Computed values

We ran DFT (r2SCAN) on DyHg (No. 221) and found that its calculated band-gap energy is 0.00 eV.
When a (110) slab of ordered Ta0.375Nb0.625 (No. 123) (11.6 Å film) is calculated with hybrid DFT (HSE06), the calculated band-gap energy is 0.00 eV.
We ran MGGAC on a (110) slab of Nb3SiN (No. 63) (12.5 Å film) and found that its calculated band-gap energy is 0.00 eV.
When HfVGe (P4/nmm) is calculated with DFT (r2SCAN), the calculated band-gap energy is 0.00 eV.
We ran hybrid DFT (HSE06) on a (100) slab of Ni4Zn3Ge (No. 139) (7.7 Å film) and found that its calculated band-gap energy is 0.00 eV.
We ran hybrid DFT (HSE06) on ordered SrTe1.5Se0.5 (No. 1) and found that its calculated band-gap energy is 0.00 eV.
When La3AuS6 (P-1) is calculated with hybrid DFT (HSE06), the calculated band-gap energy is 1.69 eV.
When Fe2Sb2SeS (No. 2) is calculated with DFT (PBEsol), the calculated band-gap energy is 0.49 eV.
When a (010) film of Sc5HfZn6 (about 14 Å thick ({110} on the underlying cubic axes)) is calculated with vdW-DF, the calculated band-gap energy is 0.00 eV.
We ran hybrid DFT (HSE06) on a (100) slab of Ca2Hf3O8 (No. 12) (10.5 Å film) and found that its calculated band-gap energy is 4.48 eV.
When BeHg3TeS3 (No. 160) is calculated with DFT (PBEsol), the calculated band-gap energy is 0.37 eV.
We ran HISS on a (101) slab of Zr4In2N (No. 141) (8.7 Å film) and found that its calculated band-gap energy is 0.00 eV.
When a (100) slab of MgAg3ZnGa (No. 11) (14.8 Å film) is calculated with r2SCAN+SOC, the calculated band-gap energy is 0.00 eV.
We ran hybrid DFT (HSE06) on a (001) slab of Ti5Mo (No. 2) (6.6 Å film) and found that its calculated band-gap energy is 0.00 eV.
When Y3ScAl4 (No. 123) is calculated with r2SCAN+D3(BJ)-ATM, the calculated band-gap energy is 0.00 eV.
When TaNi2Al3 (No. 123) is calculated with DFT (r2SCAN), the calculated band-gap energy is 0.00 eV.
When Nb2Pt2S4Te3Se (P1) is calculated with rev-vdW-DF2 (remark: doubtful: it relaxed to a cell whose proportions differ from the given one's by over 8%), the calculated band-gap energy is 0.00 eV.
We ran hybrid DFT (HSE06) on a (110) slab of orthorhombic ruthenium diboride (9.7 Å film) and found that its calculated band-gap energy is 0.00 eV. Experiment gives bulk RuB2 (orthorhombic layered, puckered boron honeycomb, Pmmn) a band gap of 0 eV (metallic, no gap).
We ran DFT (PBEsol) on Cd3HgSSe3 (No. 38) (remark: doubtful: the gap is so narrow that the bands may be crossed or inverted) and found that its calculated band-gap energy is 0.13 eV.
We ran HISS on a (101) slab of HfTi2Al4 (No. 139) (16.6 Å film) and found that its calculated band-gap energy is 0.00 eV.
When a (010) slab of Hf4RhPd (No. 65) (10.5 Å film) is calculated with r2SCAN+SOC, the calculated band-gap energy is 0.00 eV.
We ran hybrid DFT (HSE06) on a (010) slab of InAl3As3Sb (No. 8) (4.2 Å film) and found that its calculated band-gap energy is 2.36 eV.
When a (010) slab of Au3In2Sb (No. 63) (11.1 Å film) is calculated with hybrid DFT (HSE06), the calculated band-gap energy is 0.00 eV.
When a (100) slab of CeRu2P2 (No. 139) (6.0 Å film) is calculated with r2SCAN+SOC, the calculated band-gap energy is 0.00 eV.